DFT results

| formula | method | formation energy per atom [eV/atom] | measured |
|---|---|---|---|
| α-MoSi2 | vdW-DF-cx | -0.54 | formation enthalpy -0.455 eV/atom (298 K, Knudsen effusion) |